First-principles data

When Al2In4N5P [Cm] ((001) biaxial strain, ε = +1.2%) is calculated with DFT (PBEsol), the electronic density of states near the Fermi level (within about 0.4 eV) is 0.060 states/eV per atom, the energy relative to the unstrained structure is 3.119 meV per atom and the ⟨σ_∥⟩ (tension positive) is 2.858 GPa.
We ran rev-vdW-DF2 on Al2In2N3Sb [P3m1] ((0001) biaxial strain, ε = -3%) and found that its cell volume per atom is 15.8 Å^3/atom.
When tungsten trioxide [Pm-3m] is calculated with PET-MAD-S 1.6 (machine-learned potential), the cell volume per atom is 13.7 Å^3/atom. In experiments on WO3 (P21/c), the volume is 13.22 Å³/atom (diffraction).
When Zr2AlC MAX phase [P63/mmc] is calculated with r2SCAN meta-GGA, the calculated E_gap is 0.00 eV.
When SeS2 [C2] (C2 order with 67% unlike pairs) is calculated with DFT-LDA, the calculated E_gap is 1.07 eV.
We ran DFT (PBE) on zirconium disilicide [Fm-3m] and found that its cell volume per atom is 20.8 Å^3/atom. In experiments on ZrSi2 (Cmcm), the volume is 16.71 Å³/atom (diffraction).
When ordered Mg0.5Zn0.5O [I-42d] (+1% equibiaxial strain in (100), other strain components zero) is calculated with PBE+D3, the energy relative to the unstrained structure is 1.729 meV per atom and the ⟨σ_∥⟩ (tension positive) is 2.186 GPa.
We ran rigid-ion Morse (force field) on Ba2ZrSnO6 [Fm-3m] and found that its cell volume per atom is 14.4 Å^3/atom.
We ran DFT (PBEsol) on Ba2FeHgO4 [P4/mmm] and found that its magnetization M is 0.40 μB/atom.
When ordered Ca0.5Sr0.5SnO3 [P4/mmm] is calculated with DFT (PBEsol), the formation energy per atom is -2.27 eV atom⁻¹.
We ran DFT (PBE) on cubic SRO [Pm-3m] (remark: not the ground state) and found that its electronic density of states near the Fermi level (within about 0.2 eV) is 0.503 states/eV per atom and its spin polarisation of the electronic states near the Fermi level is 1.36 %.
We ran r2SCAN meta-GGA on Ga2InO6Sc [R3] ((0001) biaxial strain, ε = +1.5%) and found that its CBM effective mass is 0.30 mₑ.
We ran PW91 on Co3NiSi8 [Pm-3m] ((110) biaxial strain, ε = -3%) (remark: doubtful) and found that its electronic density of states near the Fermi level (within about 0.4 eV) is 0.281 states/eV per atom.
We ran MACE-MPA-0+D3(BJ) (machine-learned potential) on ordered PbZr0.5Ti0.5O3 [I4mm] and found that its cell volume per atom is 13.7 Å^3/atom.
We ran r2SCAN meta-GGA on AlIn3N7Sc3 [Cm] ((001) biaxial strain, ε = +3%) and found that its CBM effective mass is 0.21 mₑ.
We ran PET-OMAD-S (machine-learned potential) on Lu3N4Zr [Pm-3m] and found that its compression modulus is 216 GPa.